Computed values

When rhombohedral Ba3FeO4 (R-3c) is calculated with r²SCAN+rVV10, the maximum local spin moment is 3.204 μB.
When monoclinic KH3Cu2Se2O10 (C2/m) is calculated with DFT (r2SCAN), the maximum local spin moment is 0.723 μB.
We ran r²SCAN+D3(BJ) on trigonal BaCuO6I (P312) and found that its maximum local spin moment is 1.011 μB.
When the point defect Se_O (site 3 of 3) in triclinic Ba2LaRuO6 (P-1) (1 in 24) is calculated with DFT (r2SCAN) (remark: not the ground state), the maximum local spin moment is 1.810 μB.
When triclinic CuTiO3 (P-1) is calculated with N12, the maximum local spin moment is 0.495 μB.
We ran r²SCAN+rVV10 on the point defect V_Cd[0] (site 2 of 3) in rhombohedral Cd3Zn4O7 (R3m) (42-atom cell) and found that its maximum local spin moment is 0.474 μB.
Experimentally, LiCrGe2O6 (P21/c) has an ordered moment of 2.33 μB (for Cr). We ran BEEF-vdW on monoclinic LiCrGe2O6 (C2/c) and found that its maximum local spin moment is 2.784 μB.
When MgNi2IrO6 (R3) is calculated with BEEF-vdW (remark: doubtful: the moment doesn't fit the electron count, so bands are partly filled on this k-mesh), the maximum local spin moment is 1.117 μB.
When monoclinic Sr2CoB2O6 (C2/m) is calculated with DFT (r2SCAN) (remark: not the ground state), the maximum local spin moment is 2.648 μB.
When monoclinic Rh2AgAuP4O16 (C2/m) is calculated with hybrid DFT (HSE06), the maximum local spin moment is 0.590 μB.
We ran DFT (r2SCAN) on the (010) surface of monoclinic RbCo3O6 (C2/m) (4.2 Å film) and found that its maximum local spin moment is 1.903 μB.
We ran r²SCAN+SOC on zircon-type TmCrO4 and found that its maximum local spin moment is 1.775 μB and its largest orbital moment magnitude on any atom is 1.072 μB.
When Mo substituting for Ca in CaAl2O4 (P21/m) (1 in 4) is calculated with hybrid DFT (HSE06) (remark: doubtful), the maximum local spin moment is 2.442 μB.
When the point defect Hf_Ca in powellite (CaMoO4) (1 in 4) is calculated with DD-PBE0 (remark: doubtful: the result may have an error that comes from the set-up or the analysis), the maximum local spin moment is 0.521 μB.
We ran hybrid DFT (HSE06) on La4FeNiO8 (C2/m) and found that its maximum local spin moment is 3.536 μB.
We ran DFT-PBEsol on CaCoF4 (I41/a) and found that its maximum local spin moment is 2.560 μB.